iron indium nitride (Fe₇InN₂) (Fm3̄m) by HSE06 -> magnetic moment 1.82 μB/atom
SbS₂ (C2/m), ε_biax = -1.5% in the (001) plane by GW (G0W0@r2SCAN) -> theoretical smallest direct gap 2.124 eV
LaLuCu2O5 (Cm), +3.6% uniaxial strain along [010], other dimensions held by MACE-MPA-0 (machine-learned potential) -> energy relative to the unstrained cell 12.51 meV/atom, uniaxial stress, positive in tension 8.174 GPa
tialite (Al₂TiO₅), ε_biax = -2.4% in the (001) plane by r²SCAN -> lattice constant a 3.509 Å, lattice constant b 9.124 Å, lattice constant c 9.873 Å, density 3.821 g/cm³, mean distance to the nearest neighbour 1.819 Å, shortest distance from O to its first shell of neighbours 1.798 Å [observed: Al2TiO5 (pseudobrookite, Cmcm): a = 3.6 Å (Cmcm setting, single-crystal X-ray diffraction, on the paper's own axes); unstrained Al2TiO5 (Cmcm): density 3.7 g/cm³]
CsLaGe₂O₆ (P4/mmm) by rSCAN (remark: doubtful: it includes the strain energy of another functional's geometry) -> formation energy -2.18 eV/atom
ZnGeTe (P3m1), on the lattice of HgGeTe by LDA -> theoretical band gap 0.00 eV
NiNO₂F₆ (Cmmm) by rev-vdW-DF2 -> formation energy -0.95 eV/atom
Ta-Rh-Co compound TaRhCo₄ (F4̄3m) by BLYP -> magnetic moment 0.88 μB/atom
C₆H₁₂ (P2₁/c), at 1 GPa by DD-RSH-CAM -> theoretical smallest direct gap 10.82 eV
Y-Zn-Cu compound Y₂Zn₂Cu (C2/m) by r²SCAN -> bulk modulus 72 GPa
scheelite-type CaMoO4 (I41/a) by rVV10 -> theoretical smallest direct gap 3.249 eV [observed: band gap 4.76 eV (single crystal, optical absorption edge)]
chalcopyrite AgGaS2 (I-42d), +0.8% biaxial strain in the (100) plane by r²SCAN -> electron effective mass 0.18 m_e
stannite Cu₂CdSiTe₄ (I4̄2m) by PBEsol -> formation energy -0.14 eV/atom
Cs₃SbO₄ (Imm2) by HLE17 -> electron effective mass 0.65 m_e
LuScTa2O8 (P2), -0.75% biaxial strain in the (100) plane by MACE-MPA-0 (machine-learned potential) -> volume 12.2 Å³/atom
GdCo2Ge2 (I4/mmm) by PBEsol -> density of states within about 0.4 eV of the Fermi level 0.726 states/eV per atom, largest spin moment on one atom 7.031 μB